With r2SCAN+rVV10, we obtain for B2 ScIr in Pm-3m an average volume per atom of 16.4 Å3/atom. In the lab, it shows a volume of 16.48 Å³/atom (diffraction).